We ran DFT-r2SCAN on the (114) face of calcium gallium silicide Ca3Ga3Si2 [Cmcm] and found that its surface energy per unit area is 0.70 J/m2. We ran DFT-r2SCAN on CaScO2Cl [C2/m] and found that its bulk modulus B is 66 GPa. We ran DFT-r2SCAN on the (110) face of ZrNb2 intermetallic [I4/mmm] and found that its surface energy per unit area is 1.90 J/m2. We ran DFT-r2SCAN on LiThCu4 intermetallic [F-43m] and found that its mass density is 8.77 g/cm3, its energy above the lowest-energy combination of other phases is 2 meV per atom, its atomisation energy per atom is 3.97 eV per atom and its density of states at the Fermi level is 0.55 per eV per atom. When Fe3Pb2 intermetallic [R-3m] is calculated with DFT-r2SCAN, the magnetization M is 1.56 μB/atom. When the strontium chromium oxide Sr2CrO4 [I4/mmm] is calculated with r2SCAN+U, the computed band-gap energy (incl. SOC) is 0.76 eV. When BaBiO2Cl [Cmcm] is calculated with r2SCAN+rVV10, the magnetization M is 0.00 μB/atom. We ran DFT-r2SCAN on SrGaGeH [P3m1] and found that its elastic shear modulus is 44 GPa and its Young's modulus E is 103 GPa. We ran HSEsol on the magnesium zinc sulfide Mg2ZnS3 [Cc] and found that its cell volume per atom is 21.3 Å3/atom. When CuHgInTe3 [Cm] is calculated with r2SCAN+rVV10, the mass density is 6.72 g/cm3, the energy above the lowest-energy combination of other phases is 4 meV per atom and the atomisation energy per atom is 2.78 eV per atom. We ran DFT-r2SCAN on Ti12Ni4CdAl8C4 [F-43m] (no spin) and found that its computed E_gap is 0.00 eV. We ran DFT-r2SCAN on the (110) face of zirconium sulfide Zr3S [P42/n] and found that its fluorine adsorption energy calculated with the r²SCAN functional is -2.955 eV. As measured, Ag2In2SiS6 (Cc) has a band gap of 2.41 eV (monoclinic). We ran DFT-HSE06 on Ag2In2SiS6 [Cc] and found that its computed E_gap is 2.09 eV. When the magnesium zinc selenide MgZn4Se5 [I-4] is calculated with DFT-r2SCAN, the cell volume per atom is 23.4 Å3/atom. When the (114) face of nickel copper antimonide Ni5Cu2Sb [I4/mmm] is calculated with RPA, on RPBE's structures, the CO adsorption energy (RPA) is -1.44 eV. We ran DFT-HSE06 on the rubidium terbium sulfide RbTbS2 [R-3m] (remark: 4f levels left out) and found that its computed direct band gap is 3.87 eV and its computed band-gap energy (incl. SOC) is 3.12 eV. When the silver zinc gallium telluride AgZnGaTe3 [C2221] is calculated with DFT-HSE06, the computed direct band gap is 1.37 eV, the computed band-gap energy (incl. SOC) is 1.11 eV, the mass density is 5.74 g/cm3 and the energy above the lowest-energy combination of other phases is 9 meV per atom. We ran DFT-r2SCAN on the Ag2CdSiSeS3 (100) surface [P1] and found that its surface energy per unit area is 0.36 J/m2. When the zirconium zinc nitride Zr6ZnN [P-1] is calculated with DFT-r2SCAN (remark: −2.94 eV and −3.22 eV on other faces), the fluorine adsorption energy calculated with the r²SCAN functional is -2.926 eV. We ran DFT-HSE06 on the lithium barium tin telluride Li2BaSnTe4 [I-42m] and found that its computed direct band gap is 1.22 eV and its computed band-gap energy (incl. SOC) is 1.21 eV. When the potassium bismuth scandium chloride K16Bi7ScCl40 [Cm] is calculated with HSEsol, the heat of formation is -1.71 eV per atom. We ran DFT-r2SCAN on In8W(PF6)7F6 [P-1] and found that its mass density is 3.79 g/cm3, its energy above the lowest-energy combination of other phases is 61 meV per atom and its atomisation energy per atom is 4.07 eV per atom. We ran r2SCAN+rVV10 on Ca2Pd2Ga [C2/c] and found that its mass density is 5.74 g/cm3, its energy above the lowest-energy combination of other phases is -35 meV per atom, its atomisation energy per atom is 4.05 eV per atom and its density of states at the Fermi level is 0.23 per eV per atom. When the L12 Zr3Al (111) surface is calculated with DFT-r2SCAN (remark: on (111), with the saddle 0.70 eV below the gas), the DFT-r2SCAN reaction barrier for H2O dissociation starting from the free molecule and clean surface is 0.00 eV. We ran DFT-r2SCAN on Y15SnSi16 [Cmm2] and found that its heat of formation is -0.81 eV per atom. When the lanthanum rhodium gallium germanide LaRh6GaGe3 [P-6m2] (elements: metals) is calculated with DFT-r2SCAN, the minimum anti-site pair energy is -0.10 eV. We ran r2SCAN+rVV10 on Ca2Pd2In intermetallic [C2/c] and found that its bulk modulus B is 66 GPa. When SrV2O5 [Pmmn] is calculated with DFT-r2SCAN, the mass density is 4.21 g/cm3, the energy above the lowest-energy combination of other phases is 5 meV per atom and the atomisation energy per atom is 6.08 eV per atom. When the (102) face of copper zinc aluminum selenide CuZn2AlSe4 [I-4] is calculated with r2SCAN+rVV10, the surface energy per unit area is 0.61 J/m2. Experiment gives GeI2 (P-6m2) a volume of 32.94 Å³/atom (diffraction). We ran r2SCAN+rVV10 on GeI2 [R-3m] and found that its cell volume per atom is 35.9 Å3/atom. When the (001) face of scandium aluminum silicide Sc3AlSi2 [Immm] is calculated with r2SCAN+rVV10, the surface energy per unit area is 1.33 J/m2. We ran DFT-r2SCAN on the Heusler Co2NbAl (211) surface and found that its vacuum work function is 3.91 eV.